Simulation summary

| Crystal | Space group | Case | measured | Functional | Remark | Result |
|---|---|---|---|---|---|---|
| In5Ag4Au3 | P3m1 | (0001)-plane biaxial strain: +1%, cell clamped out of plane | - | PBE+D3(BJ) | - | density of states within about 0.4 eV of the Fermi energy 0.349 states/eV per atom; strain energy 1.915 meV per atom; direction-averaged in-plane stress σip (positive for tension) 1.477 GPa |
| niningerite (MgS) | - | - | volume = 17.61 Å³/atom (diffraction) | SevenNet-0 (machine-learned potential) | - | mean atomic volume 18 Å³/atom |
| CsCl-type MnNi | - | (001) in-plane biaxial strain of -2% | - | PET-OMat-S (machine-learned potential) | without LO-TO splitting | highest phonon wavenumber at q = 0 (without LO–TO splitting) 249 cm-1 |
| Sn2Ag3Ni3 | Pmm2 | - | - | DFT-PBE | - | density of states within about 0.2 eV of the Fermi energy 0.643 states/eV per atom |
| Cu6Pt | R-3m | (0001) in-plane biaxial strain of -2% | - | WC | - | density of states within about 0.2 eV of the Fermi energy 0.326 states/eV per atom |
| tetragonal TiPbO3 | - | uniaxial [001] strain of +1.5% | - | DFT-PBE | doubtful: it relaxed to a cell whose proportions differ from the given one's by over 8% | reciprocal of the direction-averaged inverse hole effective mass 0.602 m_e; strain energy 0.275 meV per atom; tension-positive uniaxial stress 0.414 GPa |
| BiInCs2BrCl5 | I4mm | - | - | DFT-PBE | - | reciprocal of the direction-averaged inverse hole effective mass 0.188 m_e |
| B27 TiSi | - | - | - | WC | - | density of states within about 0.2 eV of the Fermi energy 0.298 states/eV per atom |
| Al2AsSb | Pmn2_1 | uniaxial [010] strain of -3% | - | DFT-PBEsol | doubtful | mean clamped-ion dielectric constant 11.12; n_avg (long-wavelength limit, mean over directions) 3.335 |
| Al3NiCoIr | P4mm | - | - | PET-OMat-S (machine-learned potential) | without LO-TO splitting | highest phonon wavenumber at q = 0 (without LO–TO splitting) 404 cm-1 |
| MgMnC2O6 | R-3 | - | - | DFT-PBEsol | - | D_calc 3.417 g/cm3; average nearest-neighbor distance 1.459 Å; unit-cell parameter a 4.701 Å; c-axis lattice parameter 15.18 Å; mean bond length between the Mg site and its 6 nearest neighbours 2.096 Å |
| W2GeSi3 | Amm2 | (100) in-plane biaxial strain of +3% | - | DFT-PBEsol | - | maximum distance from W to its first-shell neighbors 2.812 Å; relative change in the (100) interplanar spacing -1.048 % |